| formula | symmetry | system | functional | remark | result | expt. |
|---|---|---|---|---|---|---|
| Cu5As2 | Ibam | - | DFT-r2SCAN | - | V/N 13.4 Å3/atom | volume = 13.57 Å³/atom (diffraction) |
| ordered In0.875Al0.125As | F-43m, no. 216 | p-type transport | HSE06 + SOC | - | S at carrier concentration 1e+18 cm⁻³ and T = 600 K 560 uV/K; S at carrier concentration 1e+19 cm⁻³ and T = 600 K 367 uV/K; S at carrier concentration 1e+20 cm⁻³ and T = 600 K 187 uV/K; S at carrier concentration 1e+21 cm⁻³ and T = 600 K 73 uV/K | - |
| MgSeO3 | Pnma, no. 62 | p-type transport | HSE06 + SOC | - | peak relaxation-time-normalized power factor at 300 K 12 ×10¹⁰ W/(m K² s); peak relaxation-time-normalized power factor at 600 K 26 ×10¹⁰ W/(m K² s); peak relaxation-time-normalized power factor at 900 K 35 ×10¹⁰ W/(m K² s) | - |
| ordered SiSe0.5S1.5 | Cm, no. 8 | - | DFT-r2SCAN | - | refractive index for light polarized at θ = 57° from z and φ = 180° from x 1.862; refractive index for light polarized at θ = 33° from z and φ = 0° from x 1.946; refractive index for light polarized along the b axis 2.253 | - |
| Ca2Ge7O16 | P-4b2, no. 117 | p-type transport | r2SCAN + SOC | The holes are so heavy that they may hop rather than move in bands, which the calculation assumes | S at carrier concentration 1e+18 cm⁻³ and T = 600 K 826 uV/K; S at carrier concentration 1e+19 cm⁻³ and T = 600 K 627 uV/K; S at carrier concentration 1e+20 cm⁻³ and T = 600 K 429 uV/K; S at carrier concentration 1e+21 cm⁻³ and T = 600 K 235 uV/K | - |
| LiYW2O8 | P2/c, no. 13 | calculated at 300 K | DFT-r2SCAN | - | median phonon group velocity (heat-carrying modes, κ_max direction) 1.9 km s⁻¹; median phonon scattering time for heat-carrying modes in the direction of best heat conduction 3.3 ps | - |
| Ba2TiSe2S2 | I4/mmm, no. 139 | p-type transport | HSE06 + SOC | - | maximum PF/τ at 300 K with a Seebeck coefficient of at least 100 μV/K in magnitude 4.4 ×10¹⁰ W/(m K² s) | - |
| K2BiScTe4 | P2/m, no. 10 | - | r2SCAN+rVV10 | - | average phonon frequency of the K atoms 111 1/cm; average phonon frequency of the Bi atoms 72 1/cm; average phonon frequency of the Sc atoms 166 1/cm; average phonon frequency of the Te atoms 92 1/cm | - |